{"compound": "rhodium aluminide", "space_group": "P4mm", "method": "DFT-PBEsol", "volume [Å³ per atom]": 13.6}
{"compound": "Ga4C3", "space_group": "R-3m", "method": "DFT-PBEsol", "volume [Å³ per atom]": 12.2}
{"compound": "scandium disilicide", "space_group": "Cmcm", "experiment": "ScSi2 (P6/mmm): volume 15.02 Å³/atom (diffraction)", "method": "DFT (r2SCAN)", "volume [Å³ per atom]": 16.8}
{"compound": "ReAl5", "space_group": "Amm2", "method": "AM05", "volume [Å³ per atom]": 14.8}
{"compound": "MoSi2-type Ti2Zn", "method": "hybrid DFT (HSE06)", "volume [Å³ per atom]": 16.2}
{"compound": "Ti2Ru", "space_group": "P4/mmm", "method": "DFT-PBEsol", "volume [Å³ per atom]": 14.9}
{"compound": "HIrS2", "space_group": "P3m1", "method": "DFT (r2SCAN)", "volume [Å³ per atom]": 15.7}
{"compound": "HfSnS4", "space_group": "P3m1", "system": "+0.75% biaxial strain in the (0001) plane", "method": "r2SCAN+D3(BJ)", "volume [Å³ per atom]": 23.0}
{"compound": "BaV2PdO8", "space_group": "P-3", "system": "+1% biaxial strain in the (11-20) plane", "method": "SevenNet-l3i5 (machine-learned potential)", "volume [Å³ per atom]": 15.6}
{"compound": "IrSnTe4", "space_group": "C2/m", "system": "+1.5% uniaxial strain along [001]", "method": "PET-OMAD-S (machine-learned potential)", "volume [Å³ per atom]": 26.8}
{"compound": "tetragonal zirconium dioxide", "experiment": "volume 11.16 Å³/atom (diffraction)", "method": "DFT (r2SCAN)", "volume [Å³ per atom]": 11.3}
{"compound": "wurtzite MgSe", "space_group": "P63mc", "system": "+0.75% biaxial strain in the (11-20) plane", "method": "DFT-PBEsol", "volume [Å³ per atom]": 26.3}
{"compound": "Sr4SbPBr2", "space_group": "I-4m2", "system": "at 2 GPa", "method": "DFT (r2SCAN)", "volume [Å³ per atom]": 32.2}
{"compound": "TiTaRe2", "space_group": "Pmmm", "method": "DFT-PBEsol", "volume [Å³ per atom]": 15.3}
{"compound": "BaAg2SnS3Se", "space_group": "P1", "method": "PET-MAD-S 1.6 (machine-learned potential)", "volume [Å³ per atom]": 26.2}
{"compound": "Zr6PdSi2", "space_group": "P-62m", "method": "mBEEF", "volume [Å³ per atom]": 19.7}
{"compound": "FrBiBr6", "space_group": "R-3", "system": "+0.75% biaxial strain in the (11-20) plane", "method": "DFT (r2SCAN)", "volume [Å³ per atom]": 37.8}
{"compound": "AuTi2As3", "space_group": "P-4m2", "method": "DFT (r2SCAN)", "volume [Å³ per atom]": 17.4}
{"compound": "Ga4PAs2Sb", "space_group": "P-4m2", "method": "DFT (r2SCAN)", "volume [Å³ per atom]": 23.5}
{"compound": "Cs2AgIrCl6", "space_group": "Fm-3m", "method": "DFT-PBEsol", "volume [Å³ per atom]": 25.4}
{"compound": "ZnHg2Te3", "space_group": "I212121", "method": "DFT-PBEsol", "volume [Å³ per atom]": 28.7}
{"compound": "antifluorite magnesium germanide", "space_group": "Fm-3m", "method": "PET-OMAD-S (machine-learned potential)", "volume [Å³ per atom]": 21.4}
{"compound": "PbSi5C4Ge2", "space_group": "P3m1", "method": "r2SCAN-L", "volume [Å³ per atom]": 14.8}
{"compound": "Na2AgPO4", "space_group": "I-42m", "method": "DFT (r2SCAN)", "volume [Å³ per atom]": 13.6}